Calculated properties

HSE06 predicts that TeI4 (space group I41/amd) (on the r2SCAN+rVV10 structure) has a calculated band gap of 2.23 eV.

Experiment gives ZrTe3O8 (Ia-3) a = 11.308 Å (293 K, diffraction). HSE06 predicts that ZrTe3O8 (space group Ia-3) has a cell parameter a of 11.469 Å.

PBE predicts that LuNi₂B₂C (space group I4/mmm) has an incompressibility of 191 GPa.

In experiments on BaTiO3 (Pm-3m), the Young's modulus is 120 GPa (cubic, ceramic, above Tc), the C11 is 214 GPa (cubic) and the C12 is 140 GPa (cubic). In experiments on BaTiO3 (P4mm), the shear modulus is 37 GPa (298 K) and the Poisson's ratio is 0.34 (ceramic, 298 K, about 99% dense, ultrasonic). optB88-vdW gives cubic BaTiO₃ a polycrystalline shear modulus G of 113 GPa, an effective isotropic Young modulus Y of 278 GPa, a Poisson's ratio (polycrystalline average) of 0.231, a C11 of 301 GPa, a C12 of 107 GPa and a C13 of 107 GPa.

Experimentally, Ba2BiFeS5 (Pnma) has a band gap of 1.28 eV (orthorhombic Pnma, powder, UV-vis-NIR absorption). HSE06, corrected for spin-orbit coupling gives barium bismuth iron sulfide (Ba₂BiFeS₅) (space group Pnma) a calculated band gap of 2.24 eV.

As measured, BeAl2O4 (Pnma) has a shear modulus of 158.58 GPa (olivine, 298 K, Hill average from single-crystal constants, ultrasonic pulse), a Young's modulus of 446 GPa and a Poisson's ratio of 0.3. PBEsol gives chrysoberyl (BeAl₂O₄) a polycrystalline shear modulus G of 152 GPa, an effective isotropic Young modulus Y of 371 GPa, a Poisson's ratio (polycrystalline average) of 0.223, a C11 of 416 GPa, a C12 of 121 GPa and a C13 of 107 GPa.

Experimentally, PbCO3 (Pnma) has a cohesive energy of 2358.3 kJ/mol, or 4.8884 eV per atom (standard enthalpy of atomisation at 298 K). r²SCAN gives cerussite (PbCO₃) (space group Pnma) a cohesive energy of 5.28 eV/atom.

r²SCAN predicts that potassium oxide (K₂O₂) (space group Cmce) has a cohesive energy of 3.02 eV/atom.

In the lab, LaPt2 (Fd-3m) shows a volume of 19.58 Å³/atom (diffraction). r2SCAN+D3 gives cubic Laves phase LaPt₂ a cell volume per atom of 19.6 Å^3/atom.

LAK gives A15 Mo₃Al a cell volume per atom of 15.6 Å^3/atom.

As measured, Ge (Fd-3m) has a shear modulus of 55 GPa (polycrystal, 298 K), a Young's modulus of 138 GPa, a Poisson's ratio of 0.279, a C11 of 128.8 GPa (300 K) and a C12 of 48.26 GPa (diamond, single crystal, 298 K, adiabatic). optB86b-vdW predicts that diamond-cubic Ge has a polycrystalline shear modulus G of 46.8 GPa, an effective isotropic Young modulus Y of 113 GPa, a Poisson's ratio (polycrystalline average) of 0.202, a C11 of 108 GPa, a C12 of 40.2 GPa and a C13 of 40.2 GPa.

optB86b-vdW gives NaBH₄ (space group P4₂/nmc) (remark: in the model cell's axes, which needn't be the real crystal's) a C11 of 43.1 GPa, a C12 of 8.3 GPa, a C13 of 11.1 GPa, a C33 of 47.3 GPa, a C44 of 9.4 GPa and a C66 of 9.2 GPa.

r2SCANh predicts that hexagonal Pd₂Ge (space group P6̄2m) has a ΔHf of -0.59 eV/atom.

In the lab, BaH2 (Pnma) shows a = 6.81, b = 4.168, c = 7.87 Å (powder X-ray diffraction, on the paper's own axes). HSE06 gives BaH2 (space group Pnma) a cell parameter a of 6.822 Å, a unit-cell edge length b of 4.141 Å and a cell parameter along the c axis of 7.844 Å.

In the lab, InCl (P213) shows a formation enthalpy of -186 kJ/mol (cubic). RPBE predicts that alpha-InCl (remark: it relaxed far from the starting structure) has a ΔHf of -0.88 eV/atom.

MS2 predicts that fangite (Tl₃AsS₄) has a ΔHf of -0.31 eV/atom.

As measured, Ca3Al2Si3O12 (Ia-3d) has a shear modulus of 108.9 GPa (grossular, garnet, single crystal, 298 K, 99 mol% grossular), a Poisson's ratio of 0.24 (grossular), a C11 of 321.7 GPa (grossular, garnet, single crystal, 298 K, 99 mol% grossular) and a C12 of 92.2 GPa (grossular garnet, single crystal, 300 K). rVV10 gives Ca3Al2Si3O12 (space group Ia-3d) a polycrystalline shear modulus G of 99.4 GPa, an effective isotropic Young modulus Y of 247 GPa, a Poisson's ratio (polycrystalline average) of 0.240, a C11 of 299 GPa, a C12 of 87.6 GPa and a C13 of 87.6 GPa.

DD-r2SCANH with spin-orbit coupling predicts that monoclinic LaVO₄ (geometry: r2SCAN) has a calculated direct band gap of 6.20 eV.

PBE predicts that europium indium phosphide (Eu₃In₂P₄) (space group Pnnm) has a spin moment per Eu atom of 6.75 μ_B.

Experiment gives Fe3C (Pnma) a = 5.084, b = 6.759, c = 4.518 Å (340 K, diffraction, on the paper's own axes). PBEsol predicts that theta-Fe₃C has a cell parameter a of 4.938 Å, a unit-cell edge length b of 6.680 Å and a cell parameter along the c axis of 4.372 Å.

In the lab, GaN (P63mc) shows a zone-centre LO phonon of 734 cm⁻¹ (A1, Raman). LDA predicts that α-GaN (remark: the highest of several in any direction) has a Γ-point LO phonon wavenumber of 736 cm⁻¹.

In experiments on SrCrO4 (P21/c), the band gap is 2.44 eV (powder, UV-visible diffuse reflectance). TASK gives monoclinic SrCrO₄ (geometry: r2SCAN) a calculated band gap of 3.39 eV.

When NiI2 (R-3m) is measured, a = 3.927 Å (CdCl2 type). HSE06+D3 gives CdCl2-type NiI₂ a cell parameter a of 3.895 Å and a cell parameter along the c axis of 19.294 Å.

Experimentally, MnMoO4 (C2/m) has a = 10.469, b = 9.516, c = 7.143 Å (single crystal, single-crystal X-ray diffraction, on the paper's own axes). LAK gives alpha-MnMoO₄ a cell parameter a of 10.547 Å, a unit-cell edge length b of 9.536 Å, a cell parameter along the c axis of 7.171 Å and an interaxial angle β of 106.42 deg.

As measured, TlBiS2 (R-3m) has a volume of 26.59 Å³/atom (295 K, diffraction). r²SCAN gives thallium bismuth sulfide (TlBiS₂) (space group R3̄m) a cell volume per atom of 27.4 Å^3/atom.

As measured, OsTe2 (Pa-3) has a = 6.397 Å (experimental value quoted from Dey and Jain 2004). PBEsol predicts that pyrite-type OsTe₂ has a cell parameter a of 6.393 Å.

r2SCAN+rVV10 gives indium telluride (InTe) (space group Fm3̄m) (remark: the same as its TO mode, since it is a metal in this method) a Γ-point LO phonon wavenumber of 88.3 cm⁻¹.

Measurements on MnNiSb (F-43m) find a saturation moment per atom of 1.28 μB (C1b). HSE06 predicts that half-Heusler MnNiSb (space group F-43m) has a total magnetic moment per atom of 1.39 μ_B/atom.

When LaS (Fm-3m) is measured, the bulk modulus is 89 GPa. r2SCAN+rVV10 predicts that rock-salt LaS has an incompressibility of 88 GPa.

r2SCAN+D4 predicts that CsBiGeS4 (space group P21/c) has a ΔHf of -0.78 eV/atom.

PBE0 predicts that Li2WO4 (space group R-3) has a calculated direct band gap of 7.73 eV.

Measurements on CaAl2Si2O7(OH)2·H2O (Cmcm) find a formation enthalpy of -4846.4 kJ/mol for CaAl2Si2O7(OH)2(H2O) (lawsonite, 298.15 K). LAK predicts that lawsonite (CaAl₂Si₂O₇(OH)₂·H₂O) (space group Cmcm) has a ΔHf of -2.57 eV/atom.